Calculated properties

Within Stillinger-Weber (force field), Hg4SSeTe2 (space group I-42m) (uniaxially strained by +1.2% along [110]) (remark: without LO-TO splitting) is found to have a maximum zone-center phonon frequency (no LO-TO splitting) of 323 cm^-1.
AlZr2 (space group I4/mcm) (under uniaxial strain of +4.5% in the [100] direction, other dimensions fixed) was studied in EAM (force field) (remark: without LO-TO splitting), where its maximum zone-center phonon frequency (no LO-TO splitting) equals 352 cm^-1.
PtCuF6 (space group R-3) (uniaxially strained by -2% along [0001]) was studied in DFT (PBEsol) (remark: without LO-TO splitting), where its maximum zone-center phonon frequency (no LO-TO splitting) equals 561 cm^-1.
Experiment gives HfSiO4 (I41/amd) a highest zone-centre phonon of 1018 cm⁻¹ (Raman spectroscopy). Within r2SCAN meta-GGA, scheelite-type HfSiO4 (space group I41/a) (remark: without LO-TO splitting) is found to have a maximum zone-center phonon frequency (no LO-TO splitting) of 900 cm^-1.
Experiment gives unstrained FeBiO3 (R3c) a highest zone-centre phonon of 598.84 cm⁻¹ (E mode, highest Raman-active mode). rhombohedral FeBiO3 (space group R3c) (+2% biaxial strain parallel to (10-10)) was studied in DFT (PBEsol) (remark: without LO-TO splitting), where its maximum zone-center phonon frequency (no LO-TO splitting) equals 557 cm^-1.
Within HSE06 hybrid DFT, GdNaSe2 (space group R-3m) (-2.4% biaxial strain in (0001), no Poisson relaxation) (remark: without LO-TO splitting) is found to have a maximum zone-center phonon frequency (no LO-TO splitting) of 197 cm^-1.
ZrCuP2 (space group P4/nmm) was studied in MACE-MPA-0 (machine-learned potential) (remark: without LO-TO splitting), where its maximum zone-center phonon frequency (no LO-TO splitting) equals 287 cm^-1.
Within PET-OMAD-S (machine-learned potential), Sc4Sb3Se (space group Pm-3m) (remark: without LO-TO splitting) is found to have a maximum zone-center phonon frequency (no LO-TO splitting) of 241 cm^-1.
When Mg2SiO4 (Fd-3m) is measured, the highest zone-centre phonon is 837 cm⁻¹ (spinel, powder, micro-Raman). Within DFT (PBEsol), Mg2SiO4 (space group Fd-3m) (remark: without LO-TO splitting) is found to have a maximum zone-center phonon frequency (no LO-TO splitting) of 810 cm^-1.
SbGaTe3 (space group P21/m) was studied in HSE06+D3(BJ) (remark: without LO-TO splitting), where its maximum zone-center phonon frequency (no LO-TO splitting) equals 229 cm^-1.
Within PET-OMat-S (machine-learned potential), NbK3Se4 (space group I-43m) (remark: without LO-TO splitting) is found to have a maximum zone-center phonon frequency (no LO-TO splitting) of 296 cm^-1.
Within r2SCAN meta-GGA, Sc2YAlO6 (space group R-3) (remark: without LO-TO splitting) is found to have a maximum zone-center phonon frequency (no LO-TO splitting) of 664 cm^-1.